Calculated properties

crystal & space group & system & functional & remark & highest-frequency Γ mode without LO–TO splitting [cm^-1] & experiment \\
\hline
ordered GaP0.8As0.2 & Imm2 & - & GGA-PBE & without LO-TO splitting & 366 & - \\
GaAl2AsSb2 & P3m1 & (0001) biaxial strain, ε = -2.25% & GGA-PBEsol & without LO-TO splitting & 360 & - \\
zinc-blende BP & F-43m & - & GGA-PBE & without LO-TO splitting & 799 & highest zone-centre phonon 794 cm⁻¹ (zinc blende, 300 K, Raman scattering) \\
hexagonal InN & - & - & GGA-PBE & without LO-TO splitting & 538 & InN (F-43m): highest zone-centre phonon 457 cm⁻¹ (film, Raman scattering) \\